How well do first-principles methods describe LiPdAl2 (Fm-3m)?

### Volume
| source | value | notes |
|---|---|---|
| r²SCAN | 13.93 Å³/atom | calculated |
| HISS | 13.84 Å³/atom | calculated |
| GGA-PBEsol | 13.82 Å³/atom | calculated |
| HSE | 13.92 Å³/atom | calculated |
| rSCAN | 13.91 Å³/atom | calculated |
| LAK | 14.24 Å³/atom | calculated |
| MACE-MPA-0 (machine-learned potential) | 14.16 Å³/atom | calculated |
| SCAN | 13.7 Å³/atom | calculated |
| MS0 | 13.83 Å³/atom | calculated |
| GGA-PBE | 14.22 Å³/atom | calculated |
| LDA | 13.49 Å³/atom | calculated |
| optB88-vdW | 14.21 Å³/atom | calculated |
| WC | 13.97 Å³/atom | calculated |
| revPBE | 14.56 Å³/atom | calculated |
| expt. | 13.81 Å³/atom | diffraction |

### Lattice constant a
| source | value | notes |
|---|---|---|
| GGA-PBE | 6.104 Å | calculated |
| GGA-PBEsol | 6.048 Å | calculated |
| r²SCAN | 6.059 Å | calculated |
| expt. | 6.046 Å | diffraction |